Calculations on a neutral Bi interstitial in BaRhBiO6 (P312) (simulation box of 27 atoms) with HSE yield a calculated widest gap near the Fermi level of 0.749 eV, a calculated gap between filled and empty levels of 0.674 eV, a net spin moment of the cell of 1 μB and a largest spin moment on one atom of 0.650 μB. In the lab, undoped CuInS2 (chalcopyrite, I-42d) shows a band gap of 1.5 eV (298 K). With HISS, we obtain for a Bi-for-S substitution in CuAu-ordered copper indium sulfide (P-4m2) (1 out of 16) a calculated widest gap near the Fermi level of 0.968 eV, a calculated gap between filled and empty levels of 0.968 eV, a net spin moment of the cell of 1 μB and a largest spin moment on one atom of 0.256 μB. Calculations on a Na-for-Sb substitution in SnSb2Te4 (R-3m) (1 out of 8) with r²SCAN+rVV10 yield a calculated widest gap near the Fermi level of 0.499 eV and a calculated gap between filled and empty levels of 0.000 eV. With HSE, we obtain for a neutral missing Ga atom in GaAlBAs3 (Imm2) (simulation box of 54 atoms) a calculated widest gap near the Fermi level of 0.873 eV and a calculated gap between filled and empty levels of 0.000 eV. With HSE, we obtain for P substituting for Ge (site 6 of 8) in SnSi3Ge4 (Pm) (1 in 16) a calculated widest gap near the Fermi level of 0.240 eV and a calculated gap between filled and empty levels of 0.000 eV. Calculations on an O-for-N substitution in Y2ScAlN4 (I-4) (6.25% O doping) with DFT-LDA yield a calculated widest gap near the Fermi level of 2.029 eV and a calculated gap between filled and empty levels of 0.000 eV. Calculations on rhombohedral BiAlO3 (R3c) with HSE yield a calculated widest gap near the Fermi level of 4.230 eV and a calculated gap between filled and empty levels of 4.230 eV. Calculations on Pb substituting for As in Rb2AsP2 (Fmmm) (1 in 6) with HSE (remark: doubtful: a missing or small moment may come from starting with too little spin, or none) yield a calculated widest gap near the Fermi level of 1.080 eV, a calculated gap between filled and empty levels of 0.000 eV, a net spin moment of the cell of 0.000 μB and a largest spin moment on one atom of 0.000 μB. With GW (G0W0@r²SCAN), we obtain for a neutral H interstitial in phosphonium bromide (P4/nmm) (simulation box of 48 atoms) a calculated widest gap near the Fermi level of 3.414 eV and a calculated gap between filled and empty levels of 3.414 eV. When undoped Y3GaS6 (Cmc21) is measured, the band gap is 2.88 eV (powder, optical absorption edge). With TM, we obtain for a Sn-for-Ga substitution in Y3GaS6 (Cmc2_1) (1 out of 4) a calculated widest gap near the Fermi level of 1.202 eV and a calculated gap between filled and empty levels of 0.254 eV. Calculations on PbCd3S4 (Pm) with r²SCAN yield a calculated widest gap near the Fermi level of 1.365 eV and a calculated gap between filled and empty levels of 1.365 eV. In experiments on undoped SiO2 (phase not stated), the band gap is 9.0 eV (indirect). Calculations on a Cr-for-Si substitution (site 1 of 2) in keatite (silica) (P4_32_12) (1 out of 12) with r²SCAN yield a calculated widest gap near the Fermi level of 2.203 eV and a calculated gap between filled and empty levels of 2.203 eV. Calculations on BaTiP2S8 (P-3) with r²SCAN yield a calculated widest gap near the Fermi level of 0.964 eV and a calculated gap between filled and empty levels of 0.964 eV. With ωB97X, we obtain for Ca2LaTaN4 (Pmn2_1) a calculated widest gap near the Fermi level of 7.814 eV and a calculated gap between filled and empty levels of 7.814 eV. Calculations on a Ni-for-Nb substitution in rhombohedral perovskite potassium niobate (11.1% Ni doping) with HSE (remark: doubtful) yield a calculated widest gap near the Fermi level of 1.750 eV and a net spin moment of the cell of 0.987 μB. With HSE, we obtain for O substituting for S in Pt2SSe (P-4m2) (1 in 8) a calculated widest gap near the Fermi level of 1.427 eV and a calculated gap between filled and empty levels of 1.427 eV. Calculations on a Ga-for-Mo substitution in tetragonal strontium molybdate (1 out of 4) with optB88-vdW yield a calculated widest gap near the Fermi level of 2.886 eV and a calculated gap between filled and empty levels of 0.000 eV. With HSE, we obtain for a neutral missing Cd atom (site 5 of 7) in Cd7STe6 (R3m) (simulation box of 42 atoms) (remark: doubtful: the run may have ended in a false, metastable or unconverged electronic or spin state) a calculated widest gap near the Fermi level of 0.934 eV and a calculated gap between filled and empty levels of 0.000 eV. With HSE, we obtain for Cs2AgCuBr6 (I4/mmm) a calculated widest gap near the Fermi level of 2.679 eV and a calculated gap between filled and empty levels of 0.467 eV. Calculations on ordered Sn0.2Si0.8 (I-4m2) with LAK yield a calculated widest gap near the Fermi level of 0.564 eV and a calculated gap between filled and empty levels of 0.564 eV. With HSE, we obtain for K4AuCl3 (Pm-3m) a calculated widest gap near the Fermi level of 4.429 eV and a calculated gap between filled and empty levels of 4.429 eV. Calculations on Cd3Hg3Se2Te4 (P1) with HSE yield a calculated widest gap near the Fermi level of 0.835 eV and a calculated gap between filled and empty levels of 0.835 eV. With DD-RSH-CAM, we obtain for NaAgV2O4F4 (P2/c) a calculated widest gap near the Fermi level of 4.739 eV and a calculated gap between filled and empty levels of 4.739 eV. Calculations on Mg2HfTiN4 (P2/m) with GGA-PBEsol yield a calculated widest gap near the Fermi level of 0.549 eV and a calculated gap between filled and empty levels of 0.549 eV. With r²SCAN, we obtain for BaScCuSe3 (P2_1/m) a calculated widest gap near the Fermi level of 0.608 eV and a calculated gap between filled and empty levels of 0.608 eV. Measurements on undoped Si (orthorhombic o-Si24 (CAS zeolite type), Cmcm) find a band gap of 1.3 eV (quasidirect, approximate). With GFN1-xTB (tight binding), we obtain for a substitutional Pb atom (site 3 of 3) in open-framework silicon (Si24) (1 out of 60) a calculated widest gap near the Fermi level of 0.427 eV and a calculated gap between filled and empty levels of 0.427 eV. Calculations on elpasolite Cs2NaLaCl6 (Fm-3m) with r²SCAN+D4 yield a calculated widest gap near the Fermi level of 5.406 eV and a calculated gap between filled and empty levels of 5.406 eV. With HSE, we obtain for a Bi-for-Hf substitution in beta-hafnium molybdate (1 out of 4) a calculated widest gap near the Fermi level of 2.339 eV, a calculated gap between filled and empty levels of 0.750 eV, a net spin moment of the cell of 1 μB and a largest spin moment on one atom of 0.220 μB. Experiment gives undoped Cu2HgGeS4 (high-temperature orthorhombic, Pmn21) a band gap of 1.6 eV. With TM, we obtain for an In-for-Ge substitution in wurtzstannite Cu2HgGeS4 (1 out of 4) a calculated widest gap near the Fermi level of 0.254 eV and a calculated gap between filled and empty levels of 0.000 eV. Calculations on an Au-for-Hg substitution in CsHg2InSe4 (I222) (1 out of 8) with r²SCAN yield a calculated widest gap near the Fermi level of 1.625 eV and a calculated gap between filled and empty levels of 0.232 eV. Calculations on a Sb-for-Se substitution (site 1 of 2) in MgCd7Se3Te5 (Cm) (1 out of 6) with r²SCAN+D3(BJ) yield a calculated widest gap near the Fermi level of 0.958 eV and a calculated gap between filled and empty levels of 0.000 eV. Calculations on a Ge-for-N substitution in BeCN2 (I-42d) (1 out of 24) with r²SCAN (remark: doubtful) yield a calculated widest gap near the Fermi level of 1.534 eV.